crystal & space group & case & method & remark & result & lab value \\
\hline
MgMn$_{2}$O$_{8}$ & P$\bar{3}$m1, #164 & - & r2SCAN+D3(BJ) & - & ΔH$_{f}$ -1.5 eV per atom & - \\
SbSe & Imm2, #44 & -4.5% equibiaxial strain in (010) & HSE06+D3(BJ) & - & calculated band gap 0.0 eV & - \\
InMnRh2 & P4/mmm & - & SCAN & - & average DOS within approximately ±0.2 eV of the Fermi level 0.468 states/eV per atom; avg. Fermi velocity v$_{F}$ 4.070 10⁵ m/s; near-E$_{F}$ spin polarization 40.09 %; highest spin moment of any atom 3.903 μ_B & - \\
bromoform (CHBr$_{3}$) & P6$_{3}$, #173 & 2 GPa & PET-OMat-S+D3(BJ) (machine-learned potential) & - & V/N 21 Å³/atom & - \\
bcc copper & - & - & PET-MAD-S 1.6 (machine-learned potential) & - & ΔE vs. FCC 35.24 meV atom⁻¹ & - \\
CoPt2PdSi4 & Pm & - & PET-OMat-S (machine-learned potential) & - & V/N 14 Å³/atom & - \\
Li2Sn3GeTe6 & C2/m & - & PET-OMAD-S (machine-learned potential) & - & Hill shear modulus 24.84 GPa; E$_{Hill}$ 62.49 GPa; ν$_{VRH}$ 0.258; longitudinal acoustic velocity (polycrystalline average) 3.495 km s⁻¹; polycrystalline transverse sound velocity 1.996 km s⁻¹; Debye temperature from elastic wave velocities 220.6 K & - \\
WTaMoNi5 & Cm & - & PET-OMat-S (machine-learned potential) & - & ΔH$_{f}$ 0.0 eV per atom & - \\
BaTlO$_{3}$ & Pm$\bar{3}$m, #221 & - & MACE-MPA-0 (machine-learned potential) & - & bulk elastic modulus 76 GPa & - \\
CsAuMnTe$_{2}$ & Cmme, #67 & 120° spiral magnetic order & HSE & - & magnetic moment per atom 0.0 μ_B/atom & - \\
Cr2CdC & R3m & on the lattice of Cr2AlC & r²SCAN & - & Debye temperature from elastic wave velocities 608.2 K & - \\
C$_{10}$H$_{12}$N$_{2}$ & Cc, #9 & - & PET-OMat-S+D3(BJ) (machine-learned potential) & doubtful: it relaxed to a cell whose proportions differ from the given one's by over 8%; without LO-TO splitting & top zone-centre optical mode 3116 cm-1 & - \\
TbPdC2 & Amm2 & on the lattice of TbNiC2 & GGA-PBEsol & - & average DOS within approximately ±0.2 eV of the Fermi level 1.799 states/eV per atom; avg. Fermi velocity v$_{F}$ 0.734 10⁵ m/s; near-E$_{F}$ spin polarization -87.03 %; highest spin moment of any atom 5.796 μ_B & - \\
zirconium dodecaboride & Fm$\bar{3}$m, #225 & -1% equibiaxial strain in (001) & HSE & - & V/N 8 Å³/atom & unstrained ZrB12 (Fm-3m): volume 7.81 Å³/atom (140 K, diffraction) \\
Co$_{2}$PbF$_{10}$ & C2, #5 & - & PBE+U & - & magnetic moment per atom 0.0 μ_B/atom & - \\
FeRh2In & Fm-3m & - & r²SCAN & - & average DOS within approximately ±0.4 eV of the Fermi level 0.780 states/eV per atom; near-E$_{F}$ spin polarization -59.77 %; highest spin moment of any atom 3.439 μ_B & - \\
C$_{28}$H$_{18}$N$_{2}$O$_{2}$ & P2$_{1}$/c, #14 & 4.5 GPa & MACE-MPA-0+D3(BJ) (machine-learned potential) & doubtful: it relaxed to a cell whose proportions differ from the given one's by over 8%; without LO-TO splitting & top zone-centre optical mode 3283 cm-1 & C28H18N2O2 (P21/c) at ambient pressure: highest zone-centre phonon 3376 cm⁻¹ (powder, infrared absorption in KBr) \\
In3Al3P2As4 & P3m1 & +1.5% biaxial strain in the (0001) plane & r²SCAN & - & m$_{h}$* (harmonic average over directions) 0.205 m₀; strain-induced change in total energy 4.979 meV atom⁻¹; mean in-plane stress σ$_{∥}$ (positive = tensile) 2.127 GPa & - \\
CaSe$_{2}$ & C2/c, #15 & - & LDA & - & V/N 24 Å³/atom & - \\
hexagonal CePd2Zn3 & No. 191 & - & MACE-MPA-0 (machine-learned potential) & - & V/N 18 Å³/atom & - \\
ZrMnNi6 & P4/mmm & - & GGA-PBEsol & - & lowest ω$_{opt}$(Γ) (< 0 if imaginary) 136.7 cm-1 & - \\
ordered Hg$_{0.5}$Mg$_{0.5}$S & R3m, #160 & - & r²SCAN & - & calculated band gap 1.1 eV & - \\
BaVO3 & Pm-3m & -1.5% uniaxial strain along [111] & GGA-PBEsol & doubtful & highest spin moment of any atom 0.260 μ_B & - \\
C$_{7}$H$_{7}$NO$_{3}$S & P$\bar{1}$, #2 & 4 GPa & r2SCAN+D3(BJ) & - & lowest ω$_{opt}$(Γ) (< 0 if imaginary) 67.83 cm-1 & - \\
W2Ta3Ni & Cm & on the lattice of W2Mo3Ni & HSE & - & average DOS within approximately ±0.2 eV of the Fermi level 0.615 states/eV per atom & - \\
Ti$_{5}$Al$_{2}$C$_{3}$ MAX phase & - & +1% equibiaxial strain in (11$\bar{2}$0) & HSE12 & - & calculated band gap 0.0 eV & - \\
NaInSnF$_{6}$ & P312, #149 & - & GGA-PBEsol & - & Hill shear modulus 8.06 GPa; E$_{Hill}$ 21.67 GPa; C11 44.06 GPa; C12 27.86 GPa; C13 16.97 GPa & - \\
MoSe2 & P-6m2 & at 2 GPa & DSH & - & calculated band gap 1.3 eV & MoSe2 (P63/mmc) at ambient pressure: band gap 1.1 eV (indirect) \\
TiNbSb & I4mm, #107 & - & PET-OMat-S (machine-learned potential) & without LO-TO splitting & top zone-centre optical mode 228 cm-1 & - \\
BaNiIrSi2 & I-4m2 & - & PBEsol+DMFT & - & largest long-lived d-shell local moment in the paramagnetic state 0.083 μ_B; maximum equal-time d-shell moment 0.983 μ_B; m*/m$_{band}$ 1.086 & - \\
γ-MnS & P63mc & spins parallel & HSE & - & magnetic moment per atom 2.5 μ_B/atom & - \\
In$_{2}$Al$_{5}$Sb$_{6}$As & R3m, #160 & -4.5% equibiaxial strain in (0001) & PET-MAD-S 1.6 (machine-learned potential) & - & strain-induced change in total energy 41.33 meV atom⁻¹; mean in-plane stress σ$_{∥}$ (positive = tensile) -5.203 GPa & - \\